Computed values

Formula  Symmetry  Case  Functional  Remark  Result  lab value
Cs₃RhF₆  R3̄, No. 148  potassium atom occupying a cesium lattice site (K(Cs)) (site 1 of 2), 1 in 9  HSE06  doubtful: it relaxed to a cell whose proportions differ from the given one's by over 8%  calculated widest gap near the Fermi level 4.672 eV; calculated gap between filled and empty levels 4.672 eV  -
GaAlSe₃  Cmc2₁, No. 36  two-dimensional crystal, 1 layer  HSE06+D3  -  mean distance to the nearest neighbour 2.411 Å; height between the outermost atoms 7.165 Å; lattice constant a 3.770 Å; lattice constant b 6.182 Å  -
t-hafnium(IV) oxide(101) surface  -  5.8 Å film  GW (G0W0 from r²SCAN)  -  calculated band gap 6.7 eV  bulk HfO2 (amorphous): band gap = 5.7 eV (electron energy loss spectroscopy)
Ba₃Sr₂Pd  Immm, No. 71  indium atom occupying a palladium lattice site (In(Pd)), 16.7% In  r²SCAN  -  lattice constant a 4.535 Å; lattice constant b 6.421 Å; lattice constant c 22.58 Å; mean distance from the doped site to its 6 nearest neighbours 3.393 Å; change in volume per atom 2.513 %  -
copper iron tin sulphide (Cu₂FeSnS₄)  P4̄2m, No. 111  -  HSE06  -  calculated band gap 0.9 eV  Cu2FeSnS4 (I-42m): band gap = 1.5 eV
Li2CN2  I4/mmm  (100) surface, 5.5 Å film  PBE0@PBE  -  electron affinity 1.0 eV  -
InSbSnS(112̄0) surface  R3m, No. 160  9.5 Å film  HSE06  doubtful: it includes the strain energy of another functional's geometry  surface energy 0.2 J/m²  -
wurtzite cadmium(II) telluride  -  -  r²SCAN  -  volume 35 Å³ per atom  CdTe (F-43m): volume = 34.01 Å³/atom (diffraction)
Hf₄Nb₂Al₃C₃  C2/c, No. 15  neutral hydrogen interstitial (Hᵢ), 24-atom cell  r²SCAN  -  density of states within about 0.4 eV of the Fermi level 0.290 states/eV per atom  -
Co₂NiCu  I4̄m2, No. 119  neutral vacant cobalt site (Vac(Co)) (site 1 of 2), 32-atom cell, from the pure elements  GGA-PBEsol  -  formation energy 1.5 eV  -
RbK₂Tl₃I₆  C2/m, No. 12  -  r²SCAN  -  hole mass (harmonic mean over directions) 1.179 m_e; shear modulus (Hill average) 6.15 GPa; Young's modulus (Hill average) 16.08 GPa; energy of mixing from RbTlI2 and KTlI2 in the R-3m structure 0.978 meV/atom; Poisson's ratio (Hill average) 0.306; longitudinal speed of sound in a polycrystal 2.168 km/s  -
NiBiAsO5  P-1  -  optB88-vdW  -  largest spin moment on one atom 1.593 μB  -
CaRh2GaSi  P4/nmm  (100) surface, 4.1 Å film  r²SCAN+SOC  -  surface energy 1.4 J/m²  -
Zr₂PdGe₂  C2/m, No. 12  tin atom occupying a germanium lattice site (Sn(Ge)) (next to 1 Ge, 3 Pd and 5 Zr), 1 in 12  vdW-DF-C09  -  density of states within about 0.4 eV of the Fermi level 0.514 states/eV per atom  -
Cs₂SnBrI₃(100) surface  Immm, No. 71  14.4 Å film  r²SCAN  -  calculated band gap 1.5 eV  -
MgY₄Rh₅  P4/mmm, No. 123  -  LDA  -  density of states within about 0.4 eV of the Fermi level 0.449 states/eV per atom  -